Calculated properties

Experiment gives LaB3O6 (C2/c) a density of 4.219 g/cm³ (single crystal, calculated from X-ray cell). Within HSE06 hybrid DFT, alpha-LaB3O6 is found to have a theoretical smallest valence-to-conduction band separation at the same k-point of 7.34 eV, a theoretical fundamental gap including spin–orbit effects of 7.34 eV, a density of 4.20 g/cm^3 and an energy relative to competing phases of 8 meV/atom. BaSb2O6 (space group P-31m) was studied in HSE06 hybrid DFT, where its theoretical smallest valence-to-conduction band separation at the same k-point equals 4.90 eV and its theoretical fundamental gap including spin–orbit effects equals 4.80 eV. CuI2O6 (space group P21, No. 4) was studied in r2SCAN+U, where its theoretical smallest valence-to-conduction band separation at the same k-point equals 2.26 eV. Within HSE06 hybrid DFT, KCaCO3F (space group P-6m2, No. 187) is found to have a theoretical smallest valence-to-conduction band separation at the same k-point of 6.17 eV. Within HSE06 hybrid DFT, Er2TeS2 (space group Immm, No. 71) (remark: 4f levels left out) is found to have a theoretical smallest valence-to-conduction band separation at the same k-point of 2.83 eV and a theoretical fundamental gap including spin–orbit effects of 2.35 eV. In experiments on Cd0.25Zn0.75S (alloy, P63mc), the band gap is 3.2 eV (film, optical absorption). ordered Cd0.25Zn0.75S (space group P-43m, No. 215) was studied in r2SCAN+rVV10, where its theoretical smallest valence-to-conduction band separation at the same k-point equals 2.29 eV. GaHg2CuSe4 (space group I-42m, No. 121) was studied in HSE06 hybrid DFT, where its theoretical smallest valence-to-conduction band separation at the same k-point equals 0.51 eV, its theoretical fundamental gap including spin–orbit effects equals 0.41 eV, its density equals 6.89 g/cm^3 and its energy relative to competing phases equals 16 meV/atom. NbSr3NaO6 (space group R-3c, No. 167) was studied in HSE06 hybrid DFT, where its theoretical smallest valence-to-conduction band separation at the same k-point equals 4.95 eV. Within HSE06 hybrid DFT, HgGa4Sb4Te (space group R3m) is found to have a theoretical smallest valence-to-conduction band separation at the same k-point of 0.56 eV and a theoretical fundamental gap including spin–orbit effects of 0.28 eV. Within HSE06 hybrid DFT, PrBi2O4Cl (space group P4/mmm) (remark: 4f levels left out) is found to have a theoretical smallest valence-to-conduction band separation at the same k-point of 2.54 eV. Ga4CdSb4Se (space group R3m, No. 160) was studied in HSE06 hybrid DFT, where its theoretical smallest valence-to-conduction band separation at the same k-point equals 0.80 eV and its theoretical fundamental gap including spin–orbit effects equals 0.56 eV. Within HSE06 hybrid DFT, GaInMgTe4 (space group I-4, No. 82) is found to have a theoretical smallest valence-to-conduction band separation at the same k-point of 2.13 eV and a theoretical fundamental gap including spin–orbit effects of 1.84 eV. Within HSE06 hybrid DFT, Hg2AgBS4 (space group I-4, No. 82) is found to have a theoretical smallest valence-to-conduction band separation at the same k-point of 1.31 eV and a theoretical fundamental gap including spin–orbit effects of 1.31 eV. HgMgSeS (space group R3m, No. 160) was studied in HSE06 hybrid DFT, where its theoretical smallest valence-to-conduction band separation at the same k-point equals 1.24 eV and its theoretical fundamental gap including spin–orbit effects equals 1.12 eV. Hg2Cd2ZnTe5 (space group I-4m2) was studied in r2SCANh, where its theoretical smallest valence-to-conduction band separation at the same k-point equals 0.90 eV, its density equals 6.54 g/cm^3 and its energy relative to competing phases equals 10 meV/atom. In the lab, Gd2O2Se (P-3m1) shows an optical gap of 3.6 eV (roughly, at an unstated temperature, on a powder). Gd2O2Se (space group P-3m1, No. 164) was studied in HSE06 hybrid DFT, where its theoretical smallest valence-to-conduction band separation at the same k-point equals 3.36 eV. GaZn2CuS4 (space group Cm, No. 8) was studied in HSE06 hybrid DFT, where its theoretical smallest valence-to-conduction band separation at the same k-point equals 1.66 eV, its theoretical fundamental gap including spin–orbit effects equals 1.66 eV, its density equals 4.17 g/cm^3 and its energy relative to competing phases equals 30 meV/atom. Hg3ZnTe4 (space group I-42m) was studied in r2SCANh, where its theoretical smallest valence-to-conduction band separation at the same k-point equals 0.46 eV, its density equals 7.34 g/cm^3 and its energy relative to competing phases equals 5 meV/atom. MgBF5 (space group C2/c, No. 15) was studied in HSE06 hybrid DFT, where its theoretical smallest valence-to-conduction band separation at the same k-point equals 9.99 eV. As measured, InCuTe2 (I-42d) has a band gap of 0.95 eV, a band gap of 0.94 eV (chalcopyrite, single crystal, 1.1e+17 carriers per cm³, 300 K, p-type, as-grown with slight In excess, optical absorption) and a density of 6.1 g/cm³ (chalcopyrite). chalcopyrite InCuTe2 was studied in HSE06 hybrid DFT, where its theoretical smallest valence-to-conduction band separation at the same k-point equals 1.03 eV, its theoretical fundamental gap including spin–orbit effects equals 0.78 eV, its density equals 5.89 g/cm^3 and its energy relative to competing phases equals -65 meV/atom. 3R-Lu2CCl2 was studied in HSE06+D3, where its theoretical smallest valence-to-conduction band separation at the same k-point equals 1.84 eV, its theoretical fundamental gap including spin–orbit effects equals 1.68 eV, its density equals 7.30 g/cm^3 and its energy relative to competing phases equals -49 meV/atom. Within HSE06 hybrid DFT, SnAg2Se2S (space group Cmc21, No. 36) is found to have a theoretical smallest valence-to-conduction band separation at the same k-point of 0.88 eV and a theoretical fundamental gap including spin–orbit effects of 0.80 eV. Within HSE06 hybrid DFT, PrLiO2 (space group P21/c, No. 14) (remark: 4f levels left out) is found to have a theoretical smallest valence-to-conduction band separation at the same k-point of 5.27 eV. Mg3K2SiP4 (space group Ccce, No. 68) (no spin) was studied in HSE06 hybrid DFT, where its theoretical smallest valence-to-conduction band separation at the same k-point equals 2.47 eV and its density equals 2.05 g/cm^3.